First-principles data

## Ta2Nb2C3 (R3m), (11-20) surface, 6.2 Å film
r2SCAN meta-GGA results
N(E) within ~0.2 eV of E<sub>F</sub>: 0.624 states/eV per atom

## hexagonal ScMg<sub>2</sub> (P6<sub>3</sub>/mmc, hexagonal), Al incorporated on the Mg sublattice (Al<sub>Mg</sub>), 25% Al substitution
WC results
N(E) within ~0.4 eV of E<sub>F</sub>: 0.960 states/eV per atom

## zinc-blende TiC, (110) slab, 5.0 Å thick
DFT (PBE) results
calculated band gap: 0.00 eV

## rhombohedral ordered WSe<sub>0.25</sub>S<sub>1.75</sub> (R3m, rhombohedral), ultrathin sheet, 1-layer-thick film
PBE+D3(BJ) results
energy of cleavage: 0.55 J/m²

## ZnMg<sub>2</sub>, (001)-oriented slab, ~10 Å thick ({0001} of the parent hexagonal lattice)
DFT-LDA results
electron work function: 4.01 eV

## rhombohedral GeSb<sub>2</sub>SeTe<sub>3</sub> (R3m, rhombohedral), neutral Ge self-interstitial (Ge<sub>i</sub>), relative to the pure elements, supercell of 28 atoms
DFT-LDA results
remark: doubtful: it includes the strain energy of another functional's geometry
energy of formation: 1.36 eV

## SnGeSeTe (Pmc21), sheet, 1 layer
r2SCAN meta-GGA results
calculated lowest direct band-gap energy E<sub>dir</sub>: 1.092 eV

## 4H-Ag (P6<sub>3</sub>/mmc, hexagonal), (0001) slab, 16.5 Å thick
SCC-DFTB (tight binding) results
calculated band gap: 0.00 eV
experimental value: bulk Ag (Fm-3m): band gap = 0 eV (a metal, no gap)

## rock-salt RbF
r2SCAN meta-GGA results
remark: doubtful: it includes the strain energy of another functional's geometry
ΔE<sub>f</sub>: -2.87 eV per atom
experimental value: formation enthalpy = -549.3 kJ/mol (298 K)

## AlN, (11-20) slab, 7.8 Å thick
vdW-DF-cx results
ionisation energy: 5.71 eV
experimental value: AlN (P63mc): ionisation energy = 9.5 eV (air-exposed epitaxial film, unchanged after sputter and anneal, synchrotron ARUPS)

## tetragonal ordered Cd<sub>0.5</sub>Zn<sub>0.5</sub>Te (I-42d, tetragonal), (110) slab, 6.7 Å thick
DFT (PBEsol) results
mean nearest-neighbour distance: 2.635 Å
film thickness measured between the outermost atomic centers: 5.014 Å
shortest interatomic distance d<sub>min</sub>: 2.572 Å

## monoclinic MnCdTe<sub>2</sub> (Cm, monoclinic), neutral Te vacancy (V<sub>Te</sub>) (next to 3 Cd and 1 Mn), relative to the pure elements, supercell of 32 atoms
PET-OMat-S (machine-learned potential) results
energy of formation: 2.58 eV

## rhombohedral B<sub>2</sub>NP (R3m, rhombohedral), (11-20) slab, 8.7 Å thick
DFT (PBEsol) results
calculated lowest direct band-gap energy E<sub>dir</sub>: 0.905 eV

## InCr3O4Cl4 (Fmm2), sheet, 1 layer
rev-vdW-DF2 results
mean nearest-neighbour distance: 2.120 Å
height difference Δz between the highest and lowest atoms: 5.244 Å
lattice parameter a: 6.598 Å
b: 7.769 Å

## Al2AsSb (R3m), (11-20) surface, 8.5 Å film
DFT (PBE) results
mean nearest-neighbour distance: 2.522 Å
film thickness measured between the outermost atomic centers: 7.295 Å
shortest interatomic distance d<sub>min</sub>: 2.457 Å

## Au (Fm-3m), (111) surface, 9.4 Å film
DFT (PBE) results
electron work function: 5.12 eV
experimental value: work function = 5.26 eV (fcc, single crystal, (111) face)

## trigonal HfSeTe (P3m1, trigonal), ultrathin sheet, 3-layer slab
rSCAN results
electron work function: 4.89 eV

## monoclinic MnSb<sub>4</sub> (C2/m, monoclinic), (110) slab, 7.9 Å thick
DFT (PBE) results
magnetic moment per atom: 0.68 μ_B/atom

## Cd2SSe (P3m1), (11-20) surface, 4.2 Å film
HSE06 hybrid DFT results
calculated lowest direct band-gap energy E<sub>dir</sub>: 3.218 eV

## rhombohedral Bi<sub>2</sub>S<sub>3</sub> (R-3m, rhombohedral), ultrathin sheet, 2-layer slab
PBE+D3(BJ) results
mean nearest-neighbour distance: 2.777 Å
height difference Δz between the highest and lowest atoms: 15.80 Å
average interlayer spacing: 9.178 Å

## LiBiSeTe (Pmn21), (100) surface, 6.7 Å film
DFT-LDA results
E<sub>vac</sub> − E<sub>CBM</sub>: 4.49 eV

## hexagonal CaHCl (P6<sub>3</sub>/mmc, hexagonal), (11-20) slab, 3.8 Å thick
HSE06@PBE results
ionisation energy: 6.39 eV

## triclinic Bi<sub>2</sub>Sb<sub>4</sub>Se<sub>2</sub>Te<sub>7</sub> (P1, triclinic)
PBE0 results
calculated widest band gap in the vicinity of the Fermi level: 0.946 eV
calculated electronic gap between occupied and empty levels: 0.946 eV

## PtFe3, (111) film, about 8 Å thick, with Ni for the outermost Pt
r2SCAN meta-GGA results
N(E) within ~0.2 eV of E<sub>F</sub>: 1.088 states/eV per atom
near-E<sub>F</sub> spin polarization: -67.58 %
max. atomic spin moment m<sub>s</sub>: 3.135 μB

## trigonal Mo<sub>2</sub>W<sub>2</sub>S<sub>7</sub>Se (P3m1, trigonal), vanadium incorporated on the Mo sublattice (next to 3 S and 3 Se), 25% V substitution
PBE+D3(BJ) results
lattice parameter a: 3.165 Å
c-axis length: 24.25 Å
average bond length at the dopant site (6 nearest neighbors): 2.399 Å
volumetric strain based on volume per atom: -0.487 %

## 6H-SiC (P6<sub>3</sub>mc, hexagonal), Ga incorporated on the Si sublattice (Ga<sub>Si</sub>) (site 1 of 3), 4.17% Ga substitution
DFT (PBE) results
lattice parameter a: 3.100 Å
c-axis length: 15.27 Å
volumetric strain based on volume per atom: 0.841 %

## W6C5 (C2/m), (110) surface, 4.4 Å film
r2SCAN meta-GGA results
surface energy per unit area: 2.53 J/m²

## tetragonal Re<sub>2</sub>Na<sub>2</sub>AsP (P4mm, tetragonal), neutral Re antisite on the Na site (Re<sub>Na</sub>) (next to 4 As, 4 Na, 1 P and 4 Re), biaxially strained by +3% in the (001) plane, supercell of 24 atoms, pure-element chemical potentials
DFT (PBE) results
energy of formation: 2.75 eV

## Sr (Im-3m)
DFT (PBEsol) results
atomic volume: 51.2 Å³/atom
experimental value: Sr (Fm-3m): volume = 56.32 Å³/atom (diffraction)

## orthorhombic CdPb<sub>3</sub>S<sub>4</sub> (Pmmm, orthorhombic), Sb incorporated on the Pb sublattice (Sb<sub>Pb</sub>) (site 2 of 2), 16.7% Sb substitution
DFT (PBE) results
lattice parameter a: 4.106 Å
b: 5.910 Å
c-axis length: 8.299 Å
average bond length at the dopant site (6 nearest neighbors): 2.813 Å
volumetric strain based on volume per atom: -1.465 %

## trigonal ZnHg<sub>2</sub>S<sub>2</sub>Se (P3m1, trigonal), (11-20) slab, 4.2 Å thick
DFT (PBE) results
ionisation energy: 5.75 eV

## trigonal Mo<sub>2</sub>WTaS<sub>8</sub> (P3m1, trigonal), neutral Ta antisite on the Mo site (Ta<sub>Mo</sub>) (site 1 of 2), 36-atom supercell
DFT-LDA results
N(E) within ~0.4 eV of E<sub>F</sub>: 0.287 states/eV per atom